Benchmark for 2H-PbI2 (P-3m1)

Shear modulus: expt.: 6.59 GPa (CdI2 type, 298 K, Hill average of single-crystal elastic constants, Brillouin scattering) | calculated: r²SCAN+rVV10 7 GPa
Volume: expt.: 41.79 Å³/atom (diffraction) | calculated: r2SCAN meta-GGA 45.21 Å³/atom; PBE+D3(BJ) 41.83 Å³/atom; rev-vdW-DF2 42.38 Å³/atom; vdW-DF3-opt2 41.84 Å³/atom; HSEsol 42.71 Å³/atom; r²SCAN+D3(BJ) 42.93 Å³/atom; r²SCAN+rVV10 42.35 Å³/atom; PET-MAD-S 1.6+D3(BJ) (machine-learned potential) 42.7 Å³/atom; SevenNet-l3i5+D3(BJ) (machine-learned potential) 41.99 Å³/atom; DFT-LDA 39.13 Å³/atom; vdW-DF-cx 41.64 Å³/atom; PET-OMat-S+D3(BJ) (machine-learned potential) 41.79 Å³/atom; optB86b-vdW 42.19 Å³/atom; PBEsol+D3(BJ) 37.61 Å³/atom